B3LYP gives Al2 O6 Sn1 Zn1 (P-3m1) (+2% (0001) biaxial strain) a calculated direct gap Eg,dir of 0.174 eV.

PBE+U predicts that Cr1 Cs4 O5 Sb1 (Cm) has a magnetic moment per atom of 0.27 μB per atom.

GGA-PBE gives Cr1 N3 Ti1 V1 (P3m1) (remark: doubtful) a near-Fermi-level density of states (DOS, window half-width ≈ 0.4 eV) of 0.826 states/eV per atom.

GGA-PBEsol predicts that O8 Ti1 Zr3 (P-43m) has a frequency of the lowest Γ-point optical mode (negative values denote imaginary frequencies) of 143.0 cm^-1, a mean high-frequency relative permittivity of 5.862, a directionally averaged long-wavelength refractive index of 2.421 and a ne − no of 0.000.

GGA-PBEsol predicts that InGaSc2N4 (P3m1) has a mass density of 4.984 g/cc, a mean nearest-neighbor separation of 2.043 Å, a cell length a of 3.438 Å, a c of 10.75 Å and an average distance from the Sc site to its 4 nearest neighbors of 2.077 Å.

LDA gives Cd1 I1 Mg1 P1 (P3m1) a frequency of the lowest Γ-point optical mode (negative values denote imaginary frequencies) of 30.49 cm^-1.

r2SCAN+rVV10 predicts that Hg1 Se3 Te3 Zn5 (P3m1) has a heat of formation of -0.55 eV/atom.

r²SCAN predicts that K9TiFe2F18 (P-3m1) has a maximum spin magnetic moment on a single atom of 4.030 Bohr magnetons.

WC predicts that CsCl-type cobalt monosilicide has a magnetic moment per atom of 0.32 μB per atom.

GGA-PBEsol gives niobium (Nb) (Im-3m) a volume per atom of 17.7 Å³/atom. When it is measured, the volume is 18.07 Å³/atom (diffraction).

MACE-MPA-0 (machine-learned potential) predicts that Ag2 In1 La1 (Fm-3m) has a volume per atom of 24.0 Å³/atom. In the lab, Ag2 In1 La1 (Fm-3m) shows a volume of 22.90 Å³/atom (diffraction).

GGA-PBEsol gives rock-salt germanium telluride a calculated direct gap Eg,dir of 0.190 eV.

HSE06@PBE predicts that argutite (germanium dioxide) ((110)-plane biaxial strain: +2.25%, cell clamped out of plane) has a calculated direct gap Eg,dir of 2.302 eV. In the lab, unstrained GeO2 (rutile, P42/mnm) shows a band gap of 4.68 eV.

GGA-PBE predicts that In2AlP3 (P3m1) (+1% biaxial strain in the (11-20) plane) (remark: doubtful) has a mean high-frequency relative permittivity of 10.25 and a directionally averaged long-wavelength refractive index of 3.202.

PBE0@PBE predicts that Al1 Ga1 Sb2 (Cm) (uniaxially strained by +1.6% along [001], zero transverse strain) has a calculated direct gap Eg,dir of 1.537 eV.

GGA-PBE gives an ultrathin sheet of Hf1 S1 Te1 (remark: without LO-TO splitting) a highest optical phonon frequency at Γ of 285 cm^-1.

GGA-PBE gives Ge2 Si1 Sn1 (Pm) (-1.5% (100) biaxial strain) a volume per atom of 25.2 Å³/atom.

LDA predicts that C3 Ge1 Si2 (P3m1) (remark: doubtful: it includes the strain energy of another functional's geometry) has a heat of formation of 0.52 eV/atom.

PET-OMat-S (machine-learned potential) gives potassium dichloroargentate (KAgCl2) (P4/mmm) a bulk elastic modulus of 25 GPa.

EAM (force field) gives FePt3Ni2 (Pmmm) (+0.5% biaxial strain in the (001) plane) a volume per atom of 12.7 Å³/atom.

rSCAN predicts that zinc-blende indium antimonide (F-43m) (uniaxial strain ∥ [110]: +2%) has an energy difference ΔE with respect to the unstrained lattice of 2.038 meV/atom and an applied uniaxial stress (σ > 0 for tension) of 1.137 GPa.

MACE-MPA-0 (machine-learned potential) gives C2 Si1 Zr1 (P3m1) (38% unlike-species pairs, P3m1 ordering) a highest Gamma-point phonon wavenumber of the calculated cell of 713.6 cm^-1 and a total energy with respect to the P63mc-ordered phase of -107.3 meV/atom.

r²SCAN gives Fe2 O9 Te3 (P6_3/m) a magnetic moment per atom of 0.00 μB per atom.

r²SCAN predicts that Ba2 In1 Se5 Y1 (Cmc2_1) (-0.5% (001) biaxial strain) has a longest Ba–neighbour distance in the first coordination sphere of 3.920 Å and an ε⊥ (normal to the (001) plane) of 0.503 %.

SCAN gives cubic double perovskite Ba2CaMoO6 (-3% (001) biaxial strain) a volume per atom of 14.1 Å³/atom. In the lab, unstrained Ba2CaMoO6 (Fm-3m) shows a volume of 14.71 Å³/atom (diffraction).

PET-MAD-S 1.6 (machine-learned potential) predicts that As1 Ga2 Sb1 (P3m1) has a volume per atom of 25.9 Å³/atom.

rev-vdW-DF2 predicts that Pb3VPO8 (R3m) has a cell length a of 5.596 Å, a c of 20.31 Å, a mass density of 7.520 g/cc and a mean nearest-neighbor separation of 1.822 Å.

GGA-PBE gives Ba2 Bi1 S6 Sb1 (C2/m) (uniaxially strained by +4.5% along [100], zero transverse strain) a mean nearest-neighbor separation of 2.724 Å, a d_min(Bi–first shell) of 2.787 Å and a longest Bi–neighbour distance in the first coordination sphere of 2.883 Å.

GGA-PBE predicts that C1 N4 Zr5 (I4/m) has a near-Fermi-level density of states (DOS, window half-width ≈ 0.2 eV) of 0.303 states/eV per atom.

GGA-PBEsol gives Cd1 Mg2 Sn1 (F-43m) a heat of formation of -0.02 eV/atom.

HSE06@PBE predicts that α-sodium hydroxide has a calculated band-gap energy of 4.58 eV.

GGA-PBEsol gives Co3NiGe2 (Pm) (+1.5% shear strain between [100] and [010]) a near-Fermi-level density of states (DOS, window half-width ≈ 0.4 eV) of 0.941 states/eV per atom, a near-EF spin polarization of -24.33 %, a maximum spin magnetic moment on a single atom of 0.654 Bohr magnetons, an energy difference ΔE with respect to the unstrained lattice of 0.697 meV/atom and a τ_shear of 1.316 GPa.